Calculations on TaRe3S4Te4 (Pm) with rev-vdW-DF2 yield a calculated electronic band gap of 0.0 eV. Calculations on rubidium titanium tungsten nitride (Rb<sub>2</sub>TiWN<sub>4</sub>) (I-4) (-1% biaxial strain in the (001) plane) with SCAN+rVV10 yield a calculated electronic band gap of 2.1 eV. Calculations on magnesium zinc telluride (MgZn<sub>3</sub>Te<sub>4</sub>) (P-43m) with evGW@r2SCAN yield a calculated electronic band gap of 2.8 eV. Measurements on MgZn3Te4 (alloy, F-43m) find a band gap of 2.4 eV (UV-vis-NIR transmittance). With M06-SX, we obtain for the Co-Ag-Cu-Al compound CoAgCuAl<sub>5</sub> (P3m1) a calculated electronic band gap of 0.0 eV. Calculations on the Mo-Ag-Au compound Mo<sub>16</sub>AgAu (C2/m) (+1.6% uniaxial strain along [100]) with DFT-HSE06 yield a calculated electronic band gap of 0.0 eV. With DFT-HSE06, we obtain for Cd3Sn2Se2Te3 (C2/m) a calculated electronic band gap of 0.0 eV. Calculations on 36H-carborundum (-1.5% biaxial strain in the (0001) plane) with DFT-HSE06 yield a calculated electronic band gap of 2.6 eV. Measurements on unstrained SiC (2H, P63mc) find a band gap of 3.3 eV (298 K, indirect, approximate). With DFT-PBEsol, we obtain for calcium manganese fluoride (CaMnF<sub>6</sub>) (R-3) a calculated electronic band gap of 2.4 eV. Calculations on scandium sesquioxide (Pbca) with GW (G₀W₀@r2SCAN) yield a calculated electronic band gap of 6.2 eV. Experiment gives Sc2O3 (Ia-3) a band gap of 6.0 eV (approximate). Calculations on calcium cobalt copper oxide (Ca<sub>2</sub>Co<sub>2</sub>CuO<sub>5</sub>) (Amm2) (+2% biaxial strain in the (001) plane) with DFT (LDA) yield a calculated electronic band gap of 0.0 eV. With DFT-r2SCAN, we obtain for barium strontium gallium oxide (BaSrGa<sub>4</sub>O<sub>8</sub>) (P1) a calculated electronic band gap of 3.7 eV. With PBEsol+DMFT, we obtain for the Zr-Ta-Nb compound ZrTaNb (P3m1) (-3.6% biaxial strain in the (0001) plane) a calculated electronic band gap of 0.0 eV. With RS-DDH, we obtain for C<sub>6</sub>H<sub>14</sub>N<sub>4</sub>O<sub>4</sub>Se<sub>2</sub> (P-1) a calculated electronic band gap of 4.7 eV. With DFT-HSE06, we obtain for cadmium mercury zinc telluride (CdHgZn<sub>4</sub>Te<sub>6</sub>) (P3m1) a calculated electronic band gap of 1.2 eV. With DFT-HSE06, we obtain for barium nickel niobium oxide (Ba<sub>4</sub>NiNbO<sub>8</sub>) (Cmmm) a calculated electronic band gap of 1.7 eV. With DFT (LDA), we obtain for copper tin telluride (Cu<sub>2</sub>SnTe<sub>3</sub>) (P2<sub>1</sub>/m) (on the lattice of Cu2TiTe3) a calculated electronic band gap of 0.0 eV.